Simulation summary

* O3Y2 in #61: GW (G₀W₀@PBE) computed smallest valence-to-conduction band gap at the same k-point 5.781 eV; vs expt.: O3Y2 (Ia-3): band gap 5.6 eV (approximate)
* Mo2GaC in R3m: GAM D(E) averaged from about 0.2 eV below to about 0.2 eV above E_F 0.538 states/eV per atom, mean carrier speed at the Fermi energy 4.536 10⁵ m/s
* Cu4GaZr in #216: r²SCAN-L V/N 14.0 A^3/atom
* GeRh in #186: PBEsol formation energy 0.07 eV/atom; vs expt.: GeRh (Pnma): formation enthalpy -110 kJ/mol (by direct synthesis calorimetry)
* CoIr4Zn in P4/mmm, on the lattice of CoPt4Zn: rVV10 (remark: doubtful) magneto-crystalline anisotropy energy per atom (positive values indicate an easy axis) 0.345 meV per atom, uniaxial magnetocrystalline anisotropy constant K_u (positive for easy axis) 3.694 MJ/m³
* Co5Ge2Ni2Si2 in #156, uniaxially strained by +2% along [11-20], zero transverse strain: PBEsol computed band gap 0.00 eV
* In2Te2Zn in #11: SCAN+rVV10 (remark: doubtful: it includes the strain energy of another functional's geometry) formation energy -0.19 eV/atom
* BiO6SbSc2 in #146: r2SCAN elastic stiffness constant C33 72.80 GPa, elastic stiffness constant C44 29.84 GPa, Poisson's ratio (Hill) 0.144, longitudinal sound velocity v_l (polycrystalline) 4.012 km/s, polycrystalline shear wave velocity 2.587 km/s, Debye temperature (elastic) 346.6 K
* β-MnO2 in #136, (001) biaxial strain, ε = +0.75%: PBEsol D(E) averaged from about 0.2 eV below to about 0.2 eV above E_F 0.248 states/eV per atom, largest atomic spin magnetic moment 2.136 μ_B, total energy per atom referenced to zero strain 1.389 meV per atom, average in-plane stress (tensile positive) 3.263 GPa; vs expt.: unstrained MnO2 (P42/mnm): ordered moment 2.34 μB (for Mn)
* BaCa3S4 in #65: PBEsol Debye temperature (elastic) 373.7 K
* Zr4In2AlGa in Cmmm, +2% biaxial strain in the (001) plane: r2SCAN lattice parameter a 6.294 Å, cell length b 8.776 Å, unit-cell parameter c 12.21 Å, mass density 6.806 g/cc, average nearest-neighbor distance 3.044 Å, distance from zirconium to the closest atom in its first coordination shell 3.042 Å
* SrMoS3 in Pm-3m: RPA@r²SCAN formation energy -1.16 eV/atom
* Cu3Pt2Rh2 in #12, using the Co2Pt2Cu3 cell parameters: HSE06 D(E) averaged from about 0.2 eV below to about 0.2 eV above E_F 0.587 states/eV per atom
* Cd2Se5Zn3 in #119: r2SCAN formation energy -0.80 eV/atom
* Nb15Ti in #221, +2.4% (110) biaxial strain, out-of-plane dimension fixed: HISS D(E) averaged from about 0.4 eV below to about 0.4 eV above E_F 1.213 states/eV per atom, total energy per atom referenced to zero strain 22.43 meV per atom, average in-plane stress (tensile positive) 8.123 GPa
* CoFeNiPt in #10: PET-OMat-S (machine-learned potential) (remark: without LO-TO splitting) highest Γ-point phonon frequency 265 1/cm
* PbSiC2 in Pmm2, on the lattice of SnSiC2: r²SCAN+rVV10 average nearest-neighbor distance 1.877 Å, ⟨d⟩ from the Pb site to its 4 NNs 2.569 Å
* Co3FePt in #11, (001) biaxial strain, ε = +0.75%: PBEsol magnetization M 1.60 μB/atom
* gamma-GaSe in #160, uniaxially strained by +2.4% along [1-100], zero transverse strain: LDA computed smallest valence-to-conduction band gap at the same k-point 0.469 eV; vs expt.: unstrained GaSe (R3m): band gap 2.0 eV
* Fe2Pd3Au in P4/mmm, spins alternating (110) planes: OFR2 D(E) averaged from about 0.4 eV below to about 0.4 eV above E_F 0.924 states/eV per atom, largest atomic spin magnetic moment 3.029 μ_B
* C2NbSi in #160, using the TiSiC2 cell parameters: vdW-DF-cx D(E) averaged from about 0.2 eV below to about 0.2 eV above E_F 0.430 states/eV per atom, mean carrier speed at the Fermi energy 3.539 10⁵ m/s
* wurtzite AlAs in #186, uniaxially strained by +2% along [0001], zero transverse strain: PBEsol average nearest-neighbor distance 2.469 Å, distance from aluminum to the closest atom in its first coordination shell 2.469 Å, longest Al–X distance (X = first-shell neighbor) 2.499 Å
* C30H18 in #15, P = 6 GPa: HSE06+D3 longest H–X distance (X = first-shell neighbor) 1.080 Å, (V − V_0)/V_0 -20.94 %
* Ag2MgS2Se2Si in #5: PET-MAD-S 1.6 (machine-learned potential) V/N 23.3 A^3/atom